Computed values

FeBiAsS (P4/nmm) / PBE / volume 21.4 Å³/atom
Ni7Si4 (nickel silicide) (P-6m2), +1% biaxial strain parallel to (0001) / PBEsol / volume 11.3 Å³/atom
TlBiSeTe (R3m) / PET-MAD-S 1.6 (machine-learned potential) / volume 33.0 Å³/atom
Ba2Pd4PBi3 (P4mm) / PET-OMat-S (machine-learned potential) / volume 26.3 Å³/atom
Ru3Rh2 (C2/m) / PBE / volume 13.9 Å³/atom
BiVO4 (P4/nbm), +1.6% uniaxial strain along [100] / r2SCAN / volume 12.7 Å³/atom [experimental value: unstrained BiVO4 (Pbcn): volume = 13.44 Å³/atom (diffraction)]
MoCrSi2 (P21), -2.4% biaxial strain in the (001) plane / MACE-MPA-0 (machine-learned potential) / volume 13.4 Å³/atom
Mg2Cd3SeTe4 (Cm), +1.5% axial strain in the [010] direction / PBE / volume 34.1 Å³/atom
AlBNAs (P-6m2) / PBE+D3(BJ) / volume 15.2 Å³/atom
tetragonal strontium stannate (I4/mcm), +1.5% biaxial strain parallel to (100) / SevenNet-l3i5 (machine-learned potential) / volume 14.0 Å³/atom [experimental value: unstrained SrSnO3 (Pnma): volume = 13.07 Å³/atom (diffraction)]
MgHgS2 (magnesium mercury sulfide) (P-4m2) / PBE / volume 24.9 Å³/atom
SnMoSe4 (tin molybdenum selenide) (P2/m) / LDA / volume 22.2 Å³/atom
titanium nitride (TiN), -0.5% axial strain in the [110] direction / GFN1-xTB (tight binding) / volume 9.1 Å³/atom [experimental value: unstrained TiN (Fm-3m): volume = 9.51 Å³/atom (diffraction)]
Mg5Cd3S8 (magnesium cadmium sulfide) (Cmm2) / PBEsol / volume 23.3 Å³/atom
Nb-Mo compound NbMo2 (P-3m1), +1.2% biaxial strain parallel to (0001) / PBEsol / volume 16.1 Å³/atom
BaCaTi2O6 (barium calcium titanium oxide) (P4/mmm), +1.5% biaxial strain parallel to (110) / PBE / volume 12.6 Å³/atom
VAlO3 (R32), +0.5% biaxial strain in the (0001) plane / PBEsol / volume 9.3 Å³/atom
Mg3Si2GeN6 (P31m) / MACE-MPA-0 (machine-learned potential) / volume 11.5 Å³/atom
NbMoSe4 (P-6m2), -1.5% biaxial strain in the (0001) plane / rev-vdW-DF2 / volume 20.8 Å³/atom
CPb3 (P-4m2), +3% biaxial strain parallel to (001) / PBE / volume 30.0 Å³/atom
Ca3ZnF8 (calcium zinc fluoride) (Cmmm), -3.6% biaxial strain parallel to (100) / MACE-MPA-0 (machine-learned potential) / volume 14.6 Å³/atom
mercury dihydride (HgH2) (P4_2/mnm) / PET-MAD-S 1.6 (machine-learned potential) / volume 15.6 Å³/atom
MgVGa2 (P-43m) / PBE / volume 17.8 Å³/atom
wurtzite boron arsenide / optB88-vdW / volume 14.3 Å³/atom [experimental value: BAs (F-43m): volume = 13.63 Å³/atom (diffraction)]
W-Co-Pt compound W2CoPt (Pmm2), at 8 GPa / EAM (force field) / volume 14.8 Å³/atom
MgCuO3 (magnesium copper oxide) (R-3) / PBE / volume 10.1 Å³/atom
YHfC2 (yttrium hafnium carbide) (R-3m) / PET-MAD-S 1.6 (machine-learned potential) / volume 14.3 Å³/atom
MgCd5Se3Te3 (P3m1) / r2SCAN+SOC / volume 31.6 Å³/atom
Ge2SeTe (P4/mmm), at 1 GPa / r2SCAN / volume 24.1 Å³/atom
Ti5S8 (titanium sulfide) (C2/m), +1.2% biaxial strain parallel to (001) / PBEsol / volume 17.6 Å³/atom
Zr2Nb3CN4 (Immm) / PBE / volume 11.5 Å³/atom
Zr-V-W compound ZrVW (Imma), +1.2% biaxial strain parallel to (010) / PBE / volume 17.8 Å³/atom